Computed values

Cs₂PdF₆ (space group Fm3̄m)
functional: PET-OMAD-S (machine-learned potential)
volume: 20.1 Å³ per atom
experiment: volume 20.25 Å³/atom (diffraction)

MnFe₂PdNi₈ (space group P4mm), ε_[001] = +1.5%, uniaxial
functional: GGA-PBE
net moment: 1.20 μB per atom

Co3NiSi8 (space group C2/m), -0.5% biaxial strain in the (001) plane
functional: GGA-PBEsol
lattice constant a: 12.42 Å
lattice constant b: 3.746 Å
lattice constant c: 6.546 Å
density: 5.094 g/cm³
mean distance to the nearest neighbour: 2.290 Å
shortest distance from Si to its first shell of neighbours: 2.280 Å

NbV₃O₈ (space group P2/m), shear strain of +2.4% between the [100] and [010] directions
functional: GGA-PBEsol
net moment: 0.33 μB per atom

CuO (space group P4₂/mmc), biaxially strained by +0.75% in the (001) plane
functional: PET-OMAD-S (machine-learned potential)
energy relative to the unstrained cell: 0.602 meV/atom
mean in-plane stress, positive in tension: 1.194 GPa

PdIr₃GeSi (space group Pmma), P = 6 GPa
functional: GGA-PBE
density of states within about 0.4 eV of the Fermi level: 0.544 states/eV per atom

Al₄SbAs₃ (space group P4̄3m)
functional: PET-MAD-S 1.6+D3(BJ) (machine-learned potential)
remark: without LO-TO splitting
top optical phonon: 386 cm⁻¹

rocksalt HfN (space group Fm3̄m)
functional: TPSS
remark: doubtful
mean Fermi velocity: 10.84 10⁵ m/s